* ordered In$_{0.5}$Ga$_{0.5}$As$_{0.25}$Sb$_{0.75}$ in No. 25: SG4 average volume per atom 29.8 A^3/atom
* AuCu$_{2}$VSe$_{4}$ in No. 111: HSE06 average volume per atom 24.2 A^3/atom
* TaNi2Sn in Fm-3m: r²SCAN average volume per atom 14.4 A^3/atom
* Sc$_{3}$Zn$_{2}$Ge in No. 164: MS1 average volume per atom 18.6 A^3/atom
* Ti$_{3}$Rh$_{2}$NiGaAl$_{2}$ in No. 38: HSE06 average volume per atom 14.5 A^3/atom
* TiGeO$_{4}$ in No. 13: PET-OMat-S (machine-learned potential) average volume per atom 10.0 A^3/atom
* In$_{3}$BO$_{3}$ in No. 176: r²SCAN average volume per atom 17.1 A^3/atom
* CsK$_{2}$TlCl$_{4}$ in No. 10: r2SCAN+SOC average volume per atom 34.4 A^3/atom
* barium hexafluorosilicate (BaSiF$_{6}$) in No. 225: r2SCAN+D4 average volume per atom 19.5 A^3/atom [experimental value: BaSiF6 (R-3m): volume 13.08 Å³/atom (diffraction)]
* HfPtCuSi2 in I-4m2: r2SCAN+rVV10 average volume per atom 14.8 A^3/atom
* ordered Ga$_{0.25}$Al$_{0.75}$Sb in No. 160: r²SCAN average volume per atom 29.3 A^3/atom
* rutile iridium oxide, +2% [100] uniaxial strain: HISS+SOC average volume per atom 10.4 A^3/atom [experimental value: unstrained IrO2 (P42/mnm): volume 10.68 Å³/atom (diffraction)]
* palladium silicide (Pd$_{2}$Si) in No. 166: r²SCAN average volume per atom 14.8 A^3/atom [experimental value: Pd2Si (P-62m): volume 13.94 Å³/atom (diffraction)]
* Ni2AuAl in P4/mmm: HSE06 average volume per atom 12.7 A^3/atom
* ScAgTe$_{2}$ in No. 160: HSE06+D3 average volume per atom 28.7 A^3/atom
* CdAg$_{5}$ in No. 216: HISS average volume per atom 19.5 A^3/atom
* Zr$_{3}$MoRu$_{2}$ in No. 123: PBEsol average volume per atom 17.3 A^3/atom
* ZnGaAlS2O2 in C2: PBEsol average volume per atom 16.2 A^3/atom
* PbBiO2F in P21/m, -0.75% uniaxial strain along [001]: PBEsol average volume per atom 18.1 A^3/atom
* ordered Cd$_{0.2}$Hg$_{0.6}$Zn$_{0.2}$S in No. 160, external pressure of 2 GPa: LDA average volume per atom 22.8 A^3/atom
* silver trifluoride (AgF$_{3}$) in No. 167: LDA (remark: doubtful: it relaxed to a cell whose proportions differ from the given one's by over 8%) average volume per atom 12.3 A^3/atom
* CaCu$_{3}$Si in No. 107: PBEsol average volume per atom 15.9 A^3/atom
* wolframite-type MgMoO4 in P2/c: vdW-DF3-opt2 average volume per atom 11.0 A^3/atom [experimental value: MgMoO4 (C2/m): volume 13.23 Å³/atom (293 K, diffraction)]
* AgCuZnSiSe$_{4}$ in No. 82: PBEsol average volume per atom 22.1 A^3/atom
* ordered Ti$_{3}$Mo$_{0.5}$W$_{0.5}$Ge$_{2}$ in No. 12: HSE06 average volume per atom 15.4 A^3/atom
* rock-salt scandium nitride, under biaxial strain of +1.5% in the (110) plane: PBEsol average volume per atom 11.4 A^3/atom [experimental value: unstrained ScN (Fm-3m): volume 11.39 Å³/atom (diffraction)]
* thallium(I) sulfide (Tl$_{2}$S) in No. 164: PBEsol (remark: doubtful: it relaxed to a cell whose proportions differ from the given one's by over 8%) average volume per atom 29.2 A^3/atom [experimental value: volume 28.71 Å³/atom (diffraction)]
* K$_{3}$TaS$_{4}$ in No. 215: r²SCAN average volume per atom 58.6 A^3/atom [experimental value: K3TaS4 (Pnma): volume 29.71 Å³/atom (293 K, diffraction)]
* Cu2CdIn2Se5 in Cm: LDA average volume per atom 24.4 A^3/atom
* CdZn$_{2}$Te$_{3}$ in No. 9, under biaxial strain of -0.75% in the (001) plane: SevenNet-l3i5+D3(BJ) (machine-learned potential) average volume per atom 30.0 A^3/atom
* NbCoGa$_{2}$ in No. 123, -1% [100] uniaxial strain: r²SCAN average volume per atom 13.9 A^3/atom
* IrPt$_{4}$ in No. 87: SevenNet-l3i5 (machine-learned potential) average volume per atom 15.4 A^3/atom